L12 FePt3 in Pm-3m was studied in DFT (PBEsol) (remark: not the ground state), where its stiffness matrix element C44 equals 121.7 GPa, its largest atomic spin magnetic moment equals 3.191 μB, its Poisson's ratio from the Hill-averaged bulk and shear moduli equals 0.329, its longitudinal sound speed in the polycrystalline material equals 4.599 km/s, its speed of sound (shear waves, polycrystal) equals 2.320 km/s and its θD from elastic constants equals 318.7 K. Experiment gives it an ordered moment of 3.3 μB (for Fe, neutron diffraction).

Within DFT (PBE), intermetallic RuAl2 in I4/mmm ((001) biaxial strain, ε = -0.5%) is found to have a strain energy Es of 0.719 meV per atom and a mean in-plane stress (negative in compression) of -1.599 GPa.

Within PBE+D3(BJ), Hf4S5Te3 in Pm (+1.5% uniaxial strain along [010]) is found to have an average volume per atom of 25 Å³/atom.

ordered Mg0.5Zn0.5O in Ima2 (uniaxially strained by +2.25% along [010]) was studied in revPBE+D3(BJ), where its computed VBM–CBM gap equals 2.0 eV. When Mg0.5Zn0.5O (alloy) is measured, the band gap is 4.5 eV (film).

Cd2 Hg1 S1 Te2 in Imm2 (uniaxially strained by -1.6% along [001]) was studied in hybrid DFT (HSE06), where its computed VBM–CBM gap equals 0.7 eV.

the barium tin niobium oxide BaSnNb2O6 in P4/mmm was studied in SevenNet-0 (machine-learned potential), where its average volume per atom equals 14 Å³/atom.

intermetallic Ti4NiCu3Al4 in Pm ((001) biaxial strain, ε = -1.5%) was studied in PET-OMat-S (machine-learned potential), where its strain energy Es equals 5.387 meV per atom and its mean in-plane stress (negative in compression) equals -4.090 GPa.

Within GW (G₀W₀@PBEsol), half-Heusler TiNiGe is found to have a computed VBM–CBM gap of 0.9 eV.